Computed values

Zr2CN (space group P4/mmm); DFT (PBE) (remark: doubtful: it includes the strain energy of another functional's geometry); energy relative to the Pmmn order: 0.681 meV/atom
hexagonal PtSn, under uniaxial strain of +1% in the [11-20] direction; PET-OMat-S (machine-learned potential); energy relative to the unstrained cell: 0.524 meV/atom; uniaxial stress, positive in tension: 0.798 GPa
C, atomically thin sheet, in-plane εxx = εyy = +1.2%; LCBOP (force field) (remark: without LO-TO splitting); highest zone-center phonon frequency: 1434 cm-1
AgAu2In3 (space group P3m1); DFT-LDA; calculated band gap: 0.00 eV
BaAu5 (space group P6/mmm); DFT (PBEsol); volume: 21.3 Å³/atom; vs observed: volume = 21.23 Å³/atom (diffraction)
Sr2HfTaO6 (space group C2/m); MACE-MPA-0 (machine-learned potential); shear modulus (Hill average): 48.04 GPa; Young's modulus (Hill average): 130.8 GPa; Poisson's ratio (Hill average): 0.361; longitudinal speed of sound in a polycrystal: 5.373 km/s; transverse speed of sound in a polycrystal: 2.502 km/s; elastic Debye temperature: 351.0 K
Ge4SSe2Te (space group Pm); DFT-LDA (remark: doubtful: it includes the strain energy of another functional's geometry); formation energy: -0.17 eV/atom
HfZrMoN3 (space group P3m1); SevenNet-0 (machine-learned potential); formation energy: -1.22 eV/atom
HfZrS3O (space group Imma), Imm2 chemical order, 36% hetero-pairs; MACE-MPA-0 (machine-learned potential); formation energy: -1.86 eV/atom
ordered Ta0.25Nb0.75N (space group R-3m); r2SCAN meta-GGA; density of states within about 0.2 eV of the Fermi level: 0.441 states/eV per atom
AgBiNb4O12 (space group P-1); DFT (PBE); volume: 18.0 Å³/atom
Hf3Si3N8 (space group Imm2); HSE06@PBE; calculated smallest direct gap: 2.519 eV
ordered Ge0.25Si0.75 (space group Cm), under uniaxial strain of +1% in the [100] direction; HSE06@PBE; calculated band gap: 1.05 eV
Pb2ZrGeO6 (space group Amm2), Amm2 chemical order, 50% hetero-pairs; vdW-DF-cx (remark: doubtful: it includes the strain energy of another functional's geometry); energy relative to the Pmm2 order: 12.47 meV/atom
ordered SnS0.5Se0.5, atomically thin sheet; DFT (PBEsol); electron affinity: 3.41 eV
ordered W0.5Mo0.5N (space group P-3m1), +2% biaxial strain parallel to (11-20); DFT (PBE); volume: 10.4 Å³/atom
CaAl2ZrO6 (space group P4/mmm); DFT (PBE); formation energy: -2.93 eV/atom
ordered Na0.8Li0.2H (space group I4/mmm); DFT (PBE) (remark: without LO-TO splitting); highest zone-center phonon frequency: 1099 cm-1
HfVN2 (space group P-6m2); SevenNet-0 (machine-learned potential); formation energy: -1.30 eV/atom
TaWC2 (space group Fd-3m); RPBE (remark: doubtful); density of states within about 0.4 eV of the Fermi level: 0.400 states/eV per atom
CuTe2Cl, sheet, +1.2% biaxial strain in its plane; HSE06+D3(BJ); calculated band gap: 1.94 eV
NbReS2Se2 (space group P-6m2); rev-vdW-DF2; density of states within about 0.2 eV of the Fermi level: 0.744 states/eV per atom
LuNbO4 (space group P-4m2), with the lattice vectors of ScNbO4; DFT (PBEsol); mean distance to the nearest neighbour: 2.050 Å; mean distance from the Lu site to its 4 nearest neighbours: 2.104 Å
2H-CrSe2, -2% biaxial strain parallel to (0001); DFT-LDA; calculated smallest direct gap: 0.824 eV; vs observed: CrSe2 (1H (trigonal prismatic) monolayer, P63/mmc): band gap = 0.75 eV (monolayer, film, nanostructure, scanning tunneling spectroscopy)